Calculated properties

Formula & Space group & Case & experimental value & Theory & Remark & Result \\
\hline
Cu3 Nb2 O8 & P-1, triclinic & - & a = 5.186, b = 5.487, c = 6.018 Å (triclinic, 300 K, neutron powder diffraction, on the paper's own axes) & hybrid DFT (HSE06) & not the ground state & a-axis length 5.185 Å; b-axis length 5.452 Å; lattice constant c 6.082 Å \\
As2 Te2 Ti1 Zr1 & Imm2, orthorhombic & - & - & DFT (r2SCAN) & - & a-axis length 3.669 Å; b-axis length 5.350 Å; lattice constant c 13.27 Å \\
Au1 La2 Mg4 Pd1 & Amm2, orthorhombic & platinum substituting for gold (Pt_Au), on 1 of 4 sublattice sites & - & DFT (r2SCAN) & - & a-axis length 8.301 Å; b-axis length 4.416 Å; lattice constant c 10.52 Å; avg. dopant–NN distance (9 neighbors) 2.891 Å; relative change in mean atomic volume -0.638 % \\
Mg4 Pt2 Y1 & P4_2/mnm, tetragonal & - & - & DFT (r2SCAN) & - & a-axis length 7.933 Å; lattice constant c 4.458 Å; mass per unit volume 6.822 g/cm^3; average nearest-neighbor distance 2.718 Å; minimum nearest-neighbour distance 2.676 Å \\
LaPt4CuGa2 & R-3m & - & - & DFT (r2SCAN) & - & a-axis length 4.253 Å; lattice constant c 26.72 Å \\
Cu1 In2 Ni1 Pd1 & P3m1, trigonal & - & - & DFT (r2SCAN) & - & a-axis length 4.314 Å; lattice constant c 5.232 Å; mass per unit volume 9.027 g/cm^3; average nearest-neighbor distance 2.545 Å; minimum nearest-neighbour distance 2.496 Å \\
Cd2 Hg8 S5 Se5 & Cm, monoclinic & indium substituting for mercury (In_Hg) (site 8 of 8), on 1 of 16 sublattice sites & - & DFT (r2SCAN) & - & a-axis length 30.54 Å; b-axis length 4.288 Å; lattice constant c 8.581 Å; avg. dopant–NN distance (4 neighbors) 2.563 Å; relative change in mean atomic volume 0.709 % \\
C5 Ta4 Ti1 & R-3m, rhombohedral & - & - & DFT (r2SCAN) & - & a-axis length 3.142 Å; lattice constant c 38.36 Å \\